BaCuTe2O7 (Ama2): calculated and measured properties

Volume: calculated: DFT-r2SCAN 14.07 Å³/atom | measured: 13.85 Å³/atom (diffraction)